First-principles data

| formula | space group | case | method | remark | calculated band-gap energy [eV] | expt. |
|---|---|---|---|---|---|---|
| K2CaCl4 | C2/m | +2% biaxial strain in the (010) plane, other dimensions held | r2SCAN+D4 | - | 5.7 | - |
| InGaSSe | R3m, rhombohedral | -2% biaxial strain in the (0001) plane | HSEsol | - | 1.8 | - |
| Cr2S3Se | P3m1 | at 4 GPa | r2SCANh | - | 0.6 | - |
| Ba2S3 | P-1 | - | PBEsol | - | 1.7 | - |
| BaCa2O3 | Immm, orthorhombic | on the lattice of BaSr2O3 | AM05 | - | 2.4 | - |
| HfTi2Rh3Ni2B | Amm2, orthorhombic | - | r²SCAN | - | 0.0 | - |
| Re2SSeTe2 | R3m, rhombohedral | - | HSE06 | - | 0.0 | - |
| ordered Cd0.5Hg0.5S | P-4m2, tetragonal | at 2 GPa | GLLB-SC | - | 1.1 | - |
| ordered CsCl0.2I0.8 | Immm, orthorhombic | - | RS-DDH | - | 6.4 | - |
| SrCuNiZn2 | Cmcm, orthorhombic | on the lattice of SrNiAuZn2 | HSE06 | - | 0.0 | - |
| Ga2AlNP2 | I-4m2, tetragonal | -1.2% biaxial strain in the (001) plane | MN15-L | - | 1.0 | - |
| Ga2SiSe | I-42d | -1% biaxial strain in the (100) plane | HSE06 | - | 1.7 | - |
| Al2GeS | I-42d | -1.5% biaxial strain in the (110) plane | WC | - | 1.0 | - |
| Ga3AlP2Sb2 | Cmm2, orthorhombic | +4.5% uniaxial strain along [001] | PBEsol | doubtful: the gap is so narrow that the bands may be crossed or inverted | 0.1 | - |
| rutile SnO2 | P42/mnm, tetragonal | +1.5% biaxial strain in the (100) plane, other dimensions held | ωB97X | - | 7.4 | SnO2 (P42/mnm): band gap = 3.7 eV (n-type) |
| Mg3Y3CuSi2 | P-62m, hexagonal | - | PBEsol | - | 0.0 | - |
| Fr2MoOI5 | I4mm, tetragonal | - | HSE06 | not the ground state | 1.7 | - |
| K2ScCl5 | P4/mmm, tetragonal | - | PBEsol | - | 3.3 | - |
| La2Ag2O5 | C2/m, monoclinic | at 2 GPa | r²SCAN | - | 0.0 | - |
| In4SnO8 | C2/m | -1.6% uniaxial strain along [001] | DD-RSH-CAM | - | 4.1 | - |
| In6N4PAs | P3m1, trigonal | - | MGGAC | - | 0.0 | - |
| β-cristobalite SiO2 | I-42d, tetragonal | - | HSE06 | - | 7.7 | SiO2 (amorphous, fused silica): band gap = 9.0 eV (298 K) |
| Pb2CdSeSTe | Cm | - | LDA | doubtful: the gap is so narrow that the bands may be crossed or inverted | 0.1 | - |
| chalcopyrite CdSnAs2 | I-42d, tetragonal | +3% uniaxial strain along [110], other dimensions held | HSE06 | - | 0.2 | unstrained CdSnAs2 (I-42d): band gap = 0.26 eV |
| NiCu | I41/amd, tetragonal | - | LDA | - | 0.0 | - |
| ordered GeS1.25Te0.75 | P3m1, trigonal | - | r²SCAN | - | 0.0 | - |
| CdHg3Te2Se2 | C2, monoclinic | - | HSE06 | - | 0.2 | - |
| Cd2STe | Pmn21 | - | LDA | - | 0.2 | - |
| Pd3In | Pm-3m, cubic | -1.6% uniaxial strain along [110] | mBEEF | - | 0.0 | - |
| SrTiF6 | R-3, rhombohedral | - | HSE06 | - | 7.1 | - |
| beta-BeO | - | -1% biaxial strain in the (110) plane | HSE06 | - | 9.2 | unstrained BeO (wurtzite, P63mc): band gap = 10.6 eV |
| In2Al5N4As3 | Cm, monoclinic | on the lattice of In2Ga5N4As3 | HSE06 | - | 0.0 | - |